Computed values

Crystal  Space group  System  experiment  Functional  Remark  Result
Rb₂B₂Se₇  #15  -  -  r²SCAN  -  magnetization M 0.00 μB per atom
Fe₅Co₆Ge  #71  -  -  r²SCAN  -  formation enthalpy -0.21 eV atom⁻¹
Cd₂Zn₂TeSe₃  #5  -  -  r²SCAN+rVV10  -  volume 26.6 Å3/atom
HfTiRu₂(101) surface  #123  -  -  r²SCAN  -  E_vac − EF 3.85 eV
MgBeTe₂  #122  -  -  the Wannier-Mott model (on r²SCAN's masses and permittivity)  by the Wannier-Mott model  calculated electron–hole binding energy counted in the optical gap E_opt 0.07 eV
Ca4MnO5  I4/m  -  -  HSE06  -  formation enthalpy -2.76 eV atom⁻¹
CaBe2Ge2-type SrPd₂Sb₂(113) surface  -  -  -  r²SCAN  -  surface energy per unit area 0.73 J/m²
CuCd2AlTe4  I-42m  -  -  r²SCAN+rVV10  -  bulk modulus K 50 GPa
Li₂HfSe₃  #12  -  -  r²SCAN+rVV10  -  elastic shear modulus 31.6 GPa; modulus of elasticity 77 GPa
FeCo₄Ni₄  #139  -  -  r²SCAN  -  maximum atomic magnetic moment μ_max 2.97 μB; saturation magnetization 1.54 T; absolute value of the spin polarization at EF 73 %; energy advantage of parallel spin alignment over the best alternative arrangement 123 meV per magnetic atom
Nd₅Co₂O₁₂(101̄) surface  #12  -  -  r²SCAN  -  surface energy per unit area 1.26 J/m²
Y2SeS2  Immm  -  -  r²SCAN+rVV10  -  volumetric mass density 3.91 g/cm3; energy above the convex hull of competing phases 13 meV/atom; cohesive energy per atom 5.84 eV atom⁻¹
RbNbF₆  #148  -  -  HSE06  -  calculated smallest direct gap 7.66 eV
HfIrGe  Pnma  no spin  -  r²SCAN  -  volumetric mass density 14.94 g/cm3; cohesive energy per atom 6.68 eV atom⁻¹; total density of states (TDOS) at EF 0.582 per eV per atom
Ca₄AsCl₅  #65  -  -  HSE06  -  calculated band gap Eg 2.80 eV
Th₂OsSn(110) surface  #225  -  -  r²SCAN+rVV10  -  surface energy per unit area 0.40 J/m²
ZrGeSb  #129  -  -  r²SCAN  -  elastic shear modulus 79 GPa; modulus of elasticity 189 GPa
KScP₂O₇  #14  -  -  r²SCAN  -  formation enthalpy -2.87 eV atom⁻¹
Pt₅Cu₄  #164  -  -  r²SCAN  -  bulk modulus K 224 GPa
PrCuAl₃  #107  -  -  r²SCAN  -  volume 19.1 Å3/atom
LaAu2Si2  I4/mmm  -  -  r²SCAN  -  formation enthalpy -0.69 eV atom⁻¹
FeCoPd₆(001) surface  #123  -  -  r²SCAN  -  surface energy per unit area 1.69 J/m²
Ca₅B₂  #15  NM calculation  -  r²SCAN  -  volume 26.5 Å3/atom
Y3ZnIn2  P-3m1  (10-10) surface  -  r²SCAN  -  E_vac − EF 3.39 eV
HfVO₄  #13  -  -  r²SCAN  -  volumetric mass density 7.92 g/cm3; energy above the convex hull of competing phases 25 meV/atom; cohesive energy per atom 6.93 eV atom⁻¹
Zn₅Se₄S  #82  -  ZnS0.2Se0.8 (P63mc): band gap = 2.84 eV (nanostructure, UV-vis absorption edge)  HSE06  -  calculated band gap Eg 2.50 eV
Lu₂Co₃Al  #166  -  -  r²SCAN  -  elastic shear modulus 48 GPa; modulus of elasticity 125 GPa
LuVO₃ perovskite  -  -  -  r²SCAN+U  -  calculated smallest direct gap 1.05 eV
CaTiAs2  R-3m  -  -  HSE06  -  calculated band gap Eg 0.00 eV
Nb₂CrB₂  #127  -  -  r²SCAN  -  volume 11.4 Å3/atom
NiRhAl2  P4/mmm  -  -  r²SCAN  -  volumetric mass density 7.15 g/cm3; energy above the convex hull of competing phases 24 meV/atom; cohesive energy per atom 5.22 eV atom⁻¹; total density of states (TDOS) at EF 0.39 per eV per atom
BiTa₂O₆F  #74  -  -  r²SCAN  -  formation enthalpy -2.70 eV atom⁻¹